## MoW (space group #67)
SevenNet-0 (machine-learned potential) results
volume: 16.1 Å³/atom

## tetragonal SrTiO3 (space group I4/mcm)
AM05+U results
volume: 12.0 Å³/atom
expt.: volume = 11.84 Å³/atom (diffraction)

## Al5Ru3Mo3 (space group #8)
SCAN results
remark: doubtful: it includes the strain energy of another functional's geometry
formation energy: -0.27 eV/atom

## rock-salt AlN, +2% biaxial (111) strain at constant perpendicular cell length
DFT-PBEsol results
remark: without LO-TO splitting
highest zone-center phonon frequency: 420 cm-1
expt.: AlN (F-43m): highest zone-centre phonon = 646 cm⁻¹ (film, infrared spectroscopic ellipsometry)

## alpha-quartz SiO2 (space group P3121), at 20 GPa
GW (G0W0@PBE) results
theoretical smallest direct gap: 9.646 eV
expt.: SiO2 (P42/mnm) at ambient pressure: optical gap = 8.75 eV (single crystal, 290 K, optical absorption threshold)

## ZnHgS2 (space group #156), uniaxially strained by +1.6% along [0001], zero transverse strain
PW91 results
energy relative to the unstrained cell: 2.079 meV/atom
uniaxial stress, positive in tension: 1.796 GPa

## B11 TiAg (space group P4/nmm), -1.5% uniaxial strain along [100]
DFT (LDA) results
density of states within about 0.2 eV of the Fermi level: 0.502 states/eV per atom
mean Fermi velocity: 3.612 10⁵ m/s
energy relative to the unstrained cell: 2.265 meV/atom
uniaxial stress, positive in tension: -2.040 GPa

## AgInOTe (space group #156)
DFT-PBEsol results
volume: 22.1 Å³/atom